{"compound": "orthorhombic F1 Nb1 O4 Zr1", "space_group": "#17", "method": "HSEsol", "E_form [eV/atom]": -3.26}
{"compound": "rhombohedral Mg3 O6 Te1", "space_group": "#148", "method": "HSE06 hybrid DFT", "E_form [eV/atom]": -2.18}
{"compound": "orthorhombic Bi1 Gd1 S3", "space_group": "#62", "method": "r2SCAN meta-GGA", "E_form [eV/atom]": -1.36}
{"compound": "2H-TaS2", "space_group": "P63/mmc", "system": "no spin", "experiment": "TaS2 (P63/mmc): formation enthalpy = -354 kJ/mol (powder, Kubaschewski's thermochemical tables)", "method": "r2SCAN+rVV10", "E_form [eV/atom]": -1.20}
{"compound": "cubic Ca1 Fe2 O4", "space_group": "#227", "experiment": "Ca1 Fe2 O4 (Pnma): formation enthalpy = -1480 kJ/mol (298 K, thermochemical tables)", "method": "r2SCAN+U", "E_form [eV/atom]": -2.11}
{"compound": "monoclinic F8 In2 Zn3", "space_group": "#12", "method": "r2SCAN meta-GGA", "E_form [eV/atom]": -2.33}
{"compound": "trigonal O6 Sr1 Te1 V1", "space_group": "#163", "method": "r2SCAN meta-GGA", "E_form [eV/atom]": -2.23}
{"compound": "rhombohedral C2 F6 Mg1 O6 S2", "space_group": "#148", "method": "HSE06+D3", "E_form [eV/atom]": -1.75}